Calculations on SnVS₄ (P2/m) with HSEsol (remark: not the ground state) yield a maximum site-projected spin moment of 1.137 μ_B.
Calculations on a sheet of MnCrS2Br2 with DFT (r2SCAN) yield a magnetic moment of 1.2 Bohr magnetons per atom.
With WC, we obtain for ilmenite BiNaO₃ (R3̄) a computed Eg^dir of 1.217 eV.
Experimentally, InSb (F-43m) has a volume of 33.98 Å³/atom (diffraction). With PET-OMat-S (machine-learned potential), we obtain for zinc-blende InSb (F-43m) an atomic volume of 36 Å³/atom.
With DFT (LDA), we obtain for AgRb₂I₃ (P3̄m1) a computed Eg^dir of 2.143 eV.
With DFT-PBE, we obtain for Ag₂Mn₃NbC (Fd3̄m) a heat of formation of 0.6 eV atom⁻¹.
With DFT-PBE, we obtain for AlGa₂InO₆ (Cm) (+2% equibiaxial strain in (010)) a cell parameter a of 12.99 Å, a cell length b of 3.105 Å, a unit-cell parameter c of 6.081 Å, a mass per unit volume of 5.235 g/cm³, a mean NN distance of 1.886 Å and a minimum first-shell distance around Al of 1.786 Å.
Calculations on ordered In₀.₂₅Al₀.₇₅N (Pm) with WC yield a computed electronic band gap of 2.0 eV.
With DFT-PBEsol, we obtain for Hf₂ZnMgO₆ (R3) (-0.5% equibiaxial strain in (112̄0)) an E_strained − E_unstrained of 0.613 meV per atom and an average in-plane normal stress (+ tensile, − compressive) of -1.503 GPa.
Calculations on NaB₂VO₆ (Pmn2₁) with PBE+U yield an atomic volume of 14 Å³/atom.
When GaP (F-43m) at ambient pressure is measured, the volume is 20.24 Å³/atom (diffraction). With PET-MAD-S 1.6 (machine-learned potential), we obtain for wurtzite GaP (P6₃mc) (under 2 GPa) an atomic volume of 20 Å³/atom.
Calculations on HfTi6C7 (R-3m) (-1.5% biaxial strain in the (0001) plane) with DFT-PBE yield a cell parameter a of 3.057 Å, a unit-cell parameter c of 53.49 Å, a mass per unit volume of 6.328 g/cm³, a mean NN distance of 2.170 Å, a minimum first-shell distance around Ti of 2.164 Å and a distance from titanium to the furthest atom in its first coordination sphere of 2.165 Å.
Experiment gives unstrained Se (P3121) a band gap of 1.8 eV (298 K). Calculations on Se (P3121) (+1.2% biaxial strain in the (0001) plane) with HSE06@PBE yield a computed electronic band gap of 1.1 eV.
Calculations on 10H-ZnS (+3% uniaxial deformation along [0001]) with PET-MAD-S 1.6 (machine-learned potential) yield an E_strained − E_unstrained of 6.194 meV per atom and a uniaxial stress σ (positive in tension) of 3.463 GPa.
In the lab, Al2SiO5 (Pnnm) shows a band gap of 9.2 eV (andalusite, 300 K, normal-incidence specular reflectance). With HSE06@PBE, we obtain for Al2SiO5 (Pnnm) a computed Eg^dir of 6.668 eV.
Experiment gives unstrained GaN (zincblende, F-43m) a static permittivity of 9.4 (300 K). With PBE+D3(BJ)-ATM, we obtain for β-GaN (-1.2% equibiaxial strain in (001)) a static dielectric constant ε0 of 10.